r²SCAN+rVV10 gives tetragonal SrMnAsF [P4/nmm] a largest atom-resolved magnetic moment of 3.90 μ_B, a magnetization of 0.00 T and a magnetic energy difference ΔE = E_other − E_FM (lowest-energy other order) of -491 meV per magnetic atom. As measured, BaFeO2.5 (monoclinic vacancy-ordered perovskite, P21/c) has an ordered moment of 4.2 μB (for Fe, 300 K, neutron powder diffraction). r²SCAN+U gives orthorhombic Ba2Fe2O5 [Pbam] a largest atom-resolved magnetic moment of 3.73 μ_B, a magnetization of 0.00 T and a magnetic energy difference ΔE = E_other − E_FM (lowest-energy other order) of -261 meV per magnetic atom.